{"compound": "CdIn2I4", "space_group": "No. 4", "method": "HSE06", "theoretical energy gap [eV]": 2.55}
{"compound": "SrNi2P2", "space_group": "P4/mmm", "method": "r2SCAN", "remark": "the magnetic order is undecided", "maximum magnetic moment on an individual atom [μ_B]": 0.25, "magnetisation μ0M [T]": 0.06, "absolute DOS spin polarization at EF [%]": 71, "ferromagnetic stabilization energy relative to the lowest competing magnetic order [meV per magnetic atom]": 1.3}
{"compound": "ScBeSi", "space_group": "No. 194", "method": "r2SCAN", "ρ(300 K) [μΩ cm]": 14.3}
{"compound": "ordered Sr0.5Ca0.5Hg", "space_group": "No. 225", "method": "PBEsol", "volume [Å³ per atom]": 28.0}
{"compound": "La2YS4", "space_group": "No. 122", "method": "r2SCAN", "volume [Å³ per atom]": 22.9}
{"compound": "Zn2SeCl2", "space_group": "No. 115", "method": "r²SCAN+rVV10", "electron density-of-states effective mass [m₀]": 0.28, "electron effective mass in the lightest direction [m₀]": 0.25, "maximum directional electron effective mass [m₀]": 0.37, "energy separation to the next conduction band at the CBM [eV]": 1.16, "hole DOS mass [m₀]": 4.51, "hole effective mass in the lightest direction [m₀]": 0.53}
{"compound": "KSrH3", "space_group": "No. 161", "method": "r2SCAN", "volume [Å³ per atom]": 20.9}
{"compound": "hexagonal barium vanadium trisulfide", "space_group": "No. 194", "method": "r2SCAN", "maximum magnetic moment on an individual atom [μ_B]": 1.12, "magnetisation μ0M [T]": 0.10, "absolute DOS spin polarization at EF [%]": 97, "ferromagnetic stabilization energy relative to the lowest competing magnetic order [meV per magnetic atom]": 9}
{"compound": "silicon monoarsenide", "space_group": "No. 194", "expt.": "SiAs (C2/m): band gap = 1.45 eV (powder, diffuse reflectance)", "method": "HSE06", "theoretical energy gap [eV]": 0.95}
{"compound": "BaAg2P4", "space_group": "No. 70", "method": "r²SCAN+rVV10", "E_f [eV per atom]": -0.36}
{"compound": "CaNi5", "space_group": "No. 191", "method": "r2SCAN", "transport spin polarization [%]": 21, "lowest intraband plasma frequency over all polarization directions [eV]": 4.14, "largest principal plasma frequency [eV]": 4.56, "ρλ [10⁻¹⁶ Ω m²]": 11.0, "product of bulk resistivity and mean free path along the most favourable axis [10⁻¹⁶ Ω m²]": 9.7, "ρ × λ (worst-case axis) [10⁻¹⁶ Ω m²]": 11.9}
{"compound": "NiCuBe2", "space_group": "Fm-3m", "method": "r2SCAN", "flat-surface solar absorptance [%]": 23, "LSPR quality factor −ε′/ε″ (λ = 800 nm)": 3.34, "reflectance R at λ = 800 nm [%]": 89, "T_vis (daylight, 10 nm thick film) [%]": 42}